First-principles data

## Li2CoGeO4 [#7]
r2SCAN meta-GGA results
maximum local magnetic moment: 2.43 μB
saturation magnetic polarisation Js: 0.00 T
energy change from FM to the most stable non-FM ordering: -3 meV per magnetic atom

## alpha-CsCrI3 [P63/mmc]
GGA-PBE results
maximum local magnetic moment: 3.68 μB
saturation magnetic polarisation Js: 0.23 T
magnitude of the spin polarization at the Fermi level: 100 %
energy change from FM to the most stable non-FM ordering: 9 meV per magnetic atom
experiment: CsCrI3 (β, Pbcn): ordered moment 3.16 μB (for Cr, 1.2 K, neutron diffraction)

## TiRhGa [#194]
r2SCAN meta-GGA results
maximum local magnetic moment: 0.08 μB
saturation magnetic polarisation Js: 0.03 T
magnitude of the spin polarization at the Fermi level: 9 %
energy change from FM to the most stable non-FM ordering: 1 meV per magnetic atom

## EuTaN2 [Fd-3m]
r2SCAN meta-GGA results
maximum local magnetic moment: 6.45 μB
saturation magnetic polarisation Js: 1.53 T
magnitude of the spin polarization at the Fermi level: 34 %
energy change from FM to the most stable non-FM ordering: 0.0 meV per magnetic atom

## Nb6Mn16Si7 [#225]
r2SCAN meta-GGA results
maximum local magnetic moment: 2.84 μB
saturation magnetic polarisation Js: 0.14 T
magnitude of the spin polarization at the Fermi level: 20 %
energy change from FM to the most stable non-FM ordering: -20 meV per magnetic atom

## Ba2TcO4 [#55]
HSE06 hybrid DFT results
maximum local magnetic moment: 1.75 μB
saturation magnetic polarisation Js: 0.00 T
energy change from FM to the most stable non-FM ordering: -8 meV per magnetic atom

## SrMn2H6 [#109]
r2SCAN meta-GGA results
maximum local magnetic moment: 2.97 μB
saturation magnetic polarisation Js: 0.92 T
magnitude of the spin polarization at the Fermi level: 50 %
energy change from FM to the most stable non-FM ordering: 50 meV per magnetic atom

## Mg3Ni2O6 [#5]
r2SCAN meta-GGA results
maximum local magnetic moment: 1.59 μB
saturation magnetic polarisation Js: 0.00 T
energy change from FM to the most stable non-FM ordering: -83 meV per magnetic atom

## Sr2Ni2O5 [#55]
r2SCAN meta-GGA results
maximum local magnetic moment: 0.84 μB
saturation magnetic polarisation Js: 0.00 T
magnitude of the spin polarization at the Fermi level: 0.0 %
energy change from FM to the most stable non-FM ordering: -8 meV per magnetic atom

## CrB-type YCo
r2SCAN meta-GGA results
maximum local magnetic moment: 1.49 μB
saturation magnetic polarisation Js: 0.00 T
magnitude of the spin polarization at the Fermi level: 0.0 %
energy change from FM to the most stable non-FM ordering: -67 meV per magnetic atom
experiment: YCo (amorphous): saturation moment per atom 0.3 μB (film, 4.2 K)

## LiWF4 [#13]
r2SCAN+U results
maximum local magnetic moment: 1.44 μB
saturation magnetic polarisation Js: 0.00 T
energy change from FM to the most stable non-FM ordering: -28 meV per magnetic atom

## GdOs2 [#194]
r2SCAN meta-GGA results
maximum local magnetic moment: 7.10 μB
saturation magnetic polarisation Js: 1.43 T
magnitude of the spin polarization at the Fermi level: 14 %
energy change from FM to the most stable non-FM ordering: 17 meV per magnetic atom
experiment: saturation moment per atom 2.23 μB (MgZn2 type, 0 K)

## Cs2CaVI6 [#225]
GGA-PBE results
maximum local magnetic moment: 2.63 μB
saturation magnetic polarisation Js: 0.00 T
energy change from FM to the most stable non-FM ordering: -3 meV per magnetic atom

## ferric vanadate (FeVO4) [#30]
r2SCAN meta-GGA results
maximum local magnetic moment: 3.79 μB
saturation magnetic polarisation Js: 0.00 T
energy change from FM to the most stable non-FM ordering: -105 meV per magnetic atom
experiment: FeVO4 (P-1): ordered moment 4.51 μB (for Fe, the largest of three sites, along the ellipse's major axis, at 2 K, by neutron diffraction)

## Y12Pd2In3 [#139]
r2SCAN meta-GGA results
maximum local magnetic moment: 0.09 μB
saturation magnetic polarisation Js: 0.04 T
magnitude of the spin polarization at the Fermi level: 25 %
energy change from FM to the most stable non-FM ordering: 3 meV per magnetic atom

## TlMn3AlO8 [#166]
r2SCAN+rVV10 results
remark: the magnetic order is undecided
maximum local magnetic moment: 2.55 μB
saturation magnetic polarisation Js: 0.57 T
energy change from FM to the most stable non-FM ordering: 0.0 meV per magnetic atom

## KLaFe4O8 [P-31m]
r2SCAN+U results
maximum local magnetic moment: 3.63 μB
saturation magnetic polarisation Js: 0.00 T
energy change from FM to the most stable non-FM ordering: -306 meV per magnetic atom

## ytterbium oxybromide (YbOBr) [#129]
GGA-PBE results
maximum local magnetic moment: 0.75 μB
saturation magnetic polarisation Js: 0.17 T
magnitude of the spin polarization at the Fermi level: 100 %
energy change from FM to the most stable non-FM ordering: 0.0 meV per magnetic atom

## Li2CrHO2 [#44]
r2SCAN meta-GGA results
maximum local magnetic moment: 2.19 μB
saturation magnetic polarisation Js: 0.00 T
energy change from FM to the most stable non-FM ordering: -72.1 meV per magnetic atom

## NiMnF6 [#148]
r2SCAN meta-GGA results
maximum local magnetic moment: 2.51 μB
saturation magnetic polarisation Js: 0.64 T
energy change from FM to the most stable non-FM ordering: 1 meV per magnetic atom
experiment: saturation moment per atom 0.569 μB (LiSbF6 type, 4.2 K, magnetization vs 1/H)

## GeTcO4 [#63]
r2SCAN meta-GGA results
maximum local magnetic moment: 1.63 μB
saturation magnetic polarisation Js: 0.00 T
energy change from FM to the most stable non-FM ordering: -29 meV per magnetic atom

## iron(III) antimonate (FeSbO4) [#109]
PBE0 results
maximum local magnetic moment: 4.04 μB
saturation magnetic polarisation Js: 0.00 T
energy change from FM to the most stable non-FM ordering: -94 meV per magnetic atom

## RbFePtF6 [#216]
r2SCAN+U results
maximum local magnetic moment: 3.99 μB
saturation magnetic polarisation Js: 0.25 T
energy change from FM to the most stable non-FM ordering: 77 meV per magnetic atom

## C15 GdRh2
r2SCAN meta-GGA results
maximum local magnetic moment: 7.13 μB
saturation magnetic polarisation Js: 1.54 T
magnitude of the spin polarization at the Fermi level: 5 %
energy change from FM to the most stable non-FM ordering: 17 meV per magnetic atom
experiment: net moment 2.33 μB/atom (roughly, by magnetic measurements)